First-principles data

PtB (platinum monoboride) (space group P3̄m1, trigonal) by DFT (PBE) => volume 11.8 Å³/atom; vs observed: PtB (P63/mmc): volume 9.91 Å³/atom (diffraction)
MgPt (space group P4/mmm) by r2SCAN meta-GGA => volume 15.5 Å³/atom
NaPd₂ (space group P6/mmm, hexagonal) by r2SCAN meta-GGA => volume 16.9 Å³/atom
LaPS4 (space group Pnna) by r2SCAN+rVV10 => volume 22.9 Å³/atom